{"compound": "Sc₄As₂Se₃", "space_group": "C2/m", "system": "+1.5% uniaxial deformation along [010]", "method": "HSE06", "volume [Å³ per atom]": 23}
{"compound": "AgI₃", "space_group": "R-3m", "system": "at 4.5 GPa", "method": "PBEsol", "volume [Å³ per atom]": 32}
{"compound": "TiTaGe₂Si₂", "space_group": "F222", "method": "PET-OMat-S (machine-learned potential)", "volume [Å³ per atom]": 15}
{"compound": "Gd₃RuO₇", "space_group": "Cmcm", "experiment": "volume 13.11 Å³/atom (diffraction)", "method": "PET-OMat-S (machine-learned potential)", "volume [Å³ per atom]": 13}
{"compound": "NiCu3Al8", "space_group": "C222", "system": "at 12 GPa", "method": "MACE-MPA-0 (machine-learned potential)", "volume [Å³ per atom]": 13}
{"compound": "ordered Mg₀.₈Zn₀.₂Se", "space_group": "R-3m", "method": "r²SCAN", "volume [Å³ per atom]": 20}
{"compound": "Li₄SrCS", "space_group": "P-6m2", "method": "r²SCAN", "volume [Å³ per atom]": 18}
{"compound": "CsVCl₃", "space_group": "P6₃/mmc", "system": "(0001) in-plane biaxial strain of +0.5%", "experiment": "unstrained CsVCl3 (P63/mmc): volume 27.28 Å³/atom (diffraction)", "method": "r²SCAN", "remark": "doubtful: the run may have ended in a false, metastable or unconverged electronic or spin state", "volume [Å³ per atom]": 27}
{"compound": "Ti₂Sn₃S₅Se₅", "space_group": "Cm", "system": "(001) in-plane biaxial strain of +3%", "method": "rev-vdW-DF2", "volume [Å³ per atom]": 24}
{"compound": "1T''-VTe₂", "space_group": "C2/m", "system": "(010) in-plane biaxial strain of +2%", "method": "rev-vdW-DF2", "volume [Å³ per atom]": 25}
{"compound": "Nb2MoNi", "space_group": "P4/mmm", "method": "PET-OMat-S (machine-learned potential)", "volume [Å³ per atom]": 16}
{"compound": "CeAu4ZnGa", "space_group": "P42/mmc", "method": "PBEsol", "volume [Å³ per atom]": 18}
{"compound": "FeAlSn", "space_group": "I4mm", "method": "PBEsol", "volume [Å³ per atom]": 15}
{"compound": "AgFeRh₄Al₂", "space_group": "P4/mmm", "method": "r2SCAN+rVV10", "volume [Å³ per atom]": 14}
{"compound": "Fe₃Co₃Pd₂", "space_group": "P4mm", "method": "MACE-MPA-0 (machine-learned potential)", "volume [Å³ per atom]": 13}
{"compound": "WRh2Al", "space_group": "P4/mmm", "system": "-1% biaxial strain in the (100) plane", "method": "PBEsol", "volume [Å³ per atom]": 14}
{"compound": "LaFCl₂", "space_group": "R3m", "method": "PBEsol+D3", "remark": "doubtful: it relaxed to a cell whose proportions differ from the given one's by over 8%", "volume [Å³ per atom]": 22}
{"compound": "La₄PtSe₃", "space_group": "Cmmm", "system": "+1% uniaxial deformation along [010]", "method": "PBEsol", "volume [Å³ per atom]": 27}
{"compound": "ZrRuCoGa", "space_group": "P-42m", "method": "MACE-MPA-0 (machine-learned potential)", "volume [Å³ per atom]": 15}
{"compound": "SnPb₄S₂Te₃", "space_group": "I4mm", "method": "PBEsol", "volume [Å³ per atom]": 30}
{"compound": "NiB₄", "space_group": "R-3m", "system": "(0001) in-plane biaxial strain of +1.6%", "method": "OFR2", "volume [Å³ per atom]": 7}
{"compound": "LiNbO3-type TiFeO₃", "experiment": "TiFeO3 (R-3): volume 10.53 Å³/atom (diffraction)", "method": "PBEsol", "volume [Å³ per atom]": 10}
{"compound": "Ta₃Nb₂W₃", "space_group": "Immm", "method": "HSE06", "volume [Å³ per atom]": 17}
{"compound": "Ba₂ZnMoO₆", "space_group": "Fm-3m", "method": "MACE-MPA-0 (machine-learned potential)", "volume [Å³ per atom]": 14}